Crystal; Symmetry; System; Method; Result; measured
Mg4Te3Se; Pmn21; (210) surface; r2SCAN+rVV10; specific surface energy 0.46 J/m2; -
cadmium indium telluride (CdIn2Te4); R-3m; (0001) surface; r2SCAN+rVV10; work function Φ 5.64 eV; -
YRhO3; Pnma; (021) surface; PBEsol; specific surface energy 1.83 J/m2; -
cubic STO; Pm-3m; -; r2SCANh; cell volume per atom 11.8 A^3/atom; volume 11.91 Å³/atom (diffraction)
Ba8CdSn7O16; Cm; -; DD-r2SCANH with spin-orbit coupling; theoretical band-gap energy 2.18 eV; -
ZnSn2O5; Cmcm; -; HSE06; "theoretical lowest direct bandgap 3.04 eV; theoretical band gap in the presence of spin-orbit coupling 2.81 eV; crystal density 6.10 g/cc; signed distance to the hull of all other phases (positive above) 72 meV per atom"; -
ScNb3O9; C2/c; elements: metals; PBE0; ΔE for the lowest-energy site swap of two unlike atoms 1.24 eV; -
TiW7; Im-3m; -; r2SCAN; formation energy per atom -0.06 eV/atom; -
rhombohedral arsenic tritelluride; -; (0001) surface; r2SCAN+rVV10; specific surface energy 0.18 J/m2; -
Ti3SiN; Cmcm; (011) surface; r2SCAN; specific surface energy 2.40 J/m2; -
HfMoC2; R3m; interstitial Li; r2SCAN; "Li binding energy (one added atom) -2.22 eV; voltage on addition of one Li atom -2.22 V; ΔV_rel(Li_i) 5.8 Å³; net cell magnetic moment change ΔM for one added Li atom 0.00 Bohr magnetons"; -
Ruddlesden–Popper Ba3Sn2O7; -; -; r2SCAN; magnetic moment per atom 0.00 μB/atom; -
osmium monoboride (OsB); P-6m2; (11-20) surface; r2SCAN; specific surface energy 3.56 J/m2; -
LBO (lithium triborate); -; -; derived from HSE06, and from the study of self-trapping (r2SCAN, with the carrier's self-interaction removed), with any spin-orbit correction; theoretical band gap (including any spin-orbit correction) minus the self-trapped electron level depth 4.27 eV; -
ZrZn2Sn; P4/mmm; -; r2SCAN; formation energy per atom -0.35 eV/atom; -
ZrV2N; P4/nmm; (001) surface; r2SCAN; work function Φ 2.57 eV; -
Be2AlO2N; Cmc21; -; HSE06; magnetic moment per atom 0.00 μB/atom; -
Zn2SnO4; P4322; -; r2SCAN; formation energy per atom -1.73 eV/atom; -
MoIr5; Cmmm; -; r2SCAN; cell volume per atom 14.4 A^3/atom; -
Ba2MgCu2; Immm; -; r2SCAN; "maximum local magnetic moment 0.03 Bohr magnetons; magnetization 0.02 T; magnitude of the spin polarization at the Fermi level 13 %; energy by which FM order is favored over the best competing order 4 meV per magnetic atom"; -
ZnIn2GeN4; I-42m; -; DD-RSH-CAM with spin-orbit coupling; theoretical band-gap energy 1.63 eV; -
NaYSe2; R-3m; -; HSE06; theoretical lowest direct bandgap 3.73 eV; -
Na4Sc3InSi8O24; P2; -; r2SCAN; "shear modulus μ 62 GPa; Young's modulus E 157 GPa"; -
Mg4CdTe5; I-4; -; HSE06; "theoretical lowest direct bandgap 2.95 eV; theoretical band gap in the presence of spin-orbit coupling 2.66 eV"; -